compound, space group, case, functional, result, experiment
HfZr2Ti2N5, Immm, -1% (001) biaxial strain, DFT (PBEsol), volume per atom 10.7 Å³/atom, -
CrV3O6F2, Amm2, -, PBE+U, volume per atom 11.0 Å³/atom, -
SnZrSe4, -, freestanding sheet, DFT-LDA, work function Φ 5.97 eV, -
NaLi2CuO2, I4mm, +1.5% (001) biaxial strain, SevenNet-l3i5 (machine-learned potential), ΔE vs. the undeformed cell 1.541 meV/atom; mean in-plane normal stress in the tension-positive convention 1.332 GPa, -
rutile SnO2, P42/mnm, +2% biaxial strain in the (001) plane, DFT (PBE), effective mass of electrons 0.16 m_0, unstrained SnO2 (P42/mnm): electron mass = 0.3 m_e (density-of-states)
CrTaC2, R-3m, (11-20)-layered antiferromagnetic order, DFT (PBEsol), D_calc 10.93 g cm⁻³; mean nearest-neighbor separation 2.111 Å, -
FeYAsS, P4/nmm, -, DFT (PBE), calculated VBM–CBM gap 0.00 eV, -
indium monosulfide, P-6m2, -, DFT-LDA, calculated Eg (direct) 0.490 eV, "InS (orthorhombic, Pnnm): smallest direct gap = 2.58 eV (single crystal, 10 K, optical absorption)"